First-principles data

- cubic Lu$_2$O$_3$ (Ia-3): LDA lattice constant a 10.209 Å [experiment: a = 10.39 Å (D5_3 (bixbyite type), diffraction)]
- hexagonal In$_2$BP$_3$O$_{12}$ (P6$_3$/m): r²SCANh lattice constant a 8.196 Å, c 7.782 Å [experiment: a = 8.17, c = 7.737 Å (293 K, diffraction)]
- cubic Ce$_3$Pd$_3$Bi$_4$ (I-43d): LDA average volume per atom 23.6 Å³/atom
- CuAl2-type Fe$_2$B: revPBE+D3 average volume per atom 8.7 Å³/atom [experiment: volume 9.24 Å³/atom (diffraction)]
- MgCu2-type ZrV$_2$: revPBE+D3 net magnetic moment μ 0.00 μB/atom
- cubic Y2O3 (Ia-3): HSE Debye temperature 497 K [experiment: Debye temperature 460 K (bixbyite)]
- C14 TaMn$_2$: vdW-DF2 enthalpy of formation -0.23 eV/atom [experiment: formation enthalpy -43.51 kJ/mol, or -0.1503 eV/atom (C14 Laves, MgZn2-type, high-temperature direct synthesis calorimetry)]
- L12 CrPt3 (Pm-3m): revTPSS average volume per atom 14.4 Å³/atom [experiment: volume 14.52 Å³/atom (diffraction)]
- half-Heusler ZrCoSb: optB86b-vdW lattice constant a 6.059 Å [experiment: a = 6.068 Å (MgAgAs type (half-Heusler))]
- portlandite Ca(OH)$_2$: PET-MAD (a learned potential that was trained on r²SCAN), at its own relaxed structure and not DFT's average volume per atom 10.8 Å³/atom [experiment: volume 10.96 Å³/atom (diffraction)]
- tetragonal Sr$_2$CuO$_2$Br$_2$ (I4/mmm): r²SCAN0 m$_{spin}$(Cu) 0.73 μB
- HgIn2Te4 (I-42m): BEEF-vdW theoretical band gap 0.39 eV [experiment: band gap 0.9 eV (defect stannite, single crystal, 300 K, direct, E perpendicular to c, electroreflectance)]
- cubic Cs$_2$KMnF$_6$ (Fm-3m): B3LYP theoretical band gap 3.76 eV
- Cu$_2$MnAl Heusler alloy (Fm-3m): vdW-DF3-opt2 lattice constant a 5.888 Å [experiment: a = 5.937 Å (L2_1 Heusler)]
- chalcopyrite CuGaSe2 (I-42d): BEEF-vdW compressional wave velocity v$_p$ 4.16 km/s, transverse elastic wave velocity 2.26 km/s, Debye temperature 260 K [experiment: Debye temperature 275 K (chalcopyrite)]
- rock-salt TaC: r²SCAN+rVV10 lattice constant a 4.454 Å [experiment: a = 4.457 Å (halite type)]
- tetragonal EuVO$_4$ (I4$_1$/amd): r²SCAN lattice constant a 7.250 Å [experiment: a = 7.236, c = 6.365 Å (tetragonal zircon-type, 300 K, powder XRD)]
- orthorhombic Ta$_2$NiS$_5$ (Cmcm): HSE theoretical lowest direct bandgap 0.56 eV [experiment: band gap 0.3 eV (single crystal, 15 K, electronic Raman scattering)]
- cubic perovskite TlMnCl$_3$: AM05 average volume per atom 24.4 Å³/atom
- monoclinic RbAuI$_3$ (C2/m): HSE06+D3 enthalpy of formation -0.71 eV/atom
- monoclinic ZnWO$_4$: LAK compressional wave velocity v$_p$ 5.33 km/s, transverse elastic wave velocity 2.58 km/s, Debye temperature 380 K
- wurtzite BeO (P63mc): HSEsol shear modulus (isotropic average) 168 GPa, isotropic Young's modulus 406 GPa, isotropic Poisson's ratio 0.211, stiffness matrix element C11 472 GPa, stiffness matrix element C12 134 GPa, stiffness matrix element C13 96.1 GPa [experiment: shear modulus 145 GPa (ceramic, Thermalox grade, sample density 2.84 g/cm3), Young's modulus 380 GPa (hexagonal), Poisson's ratio 0.26 (hexagonal, ceramic, 99.5% pure), C11 460.6 GPa (wurtzite, single crystal, 298 K, adiabatic), C12 127 GPa (bromellite), C13 88.48 GPa (single crystal, 300 K)]
- orthorhombic PrLuSe$_3$ (Cmcm): HSEsol (remark: 4f levels left out) theoretical lowest direct bandgap 1.48 eV
- SrIn2As2 (P63/mmc): r²SCAN+D3 stiffness matrix element C33 98.2 GPa, stiffness matrix element C44 31.4 GPa, stiffness matrix element C66 35.3 GPa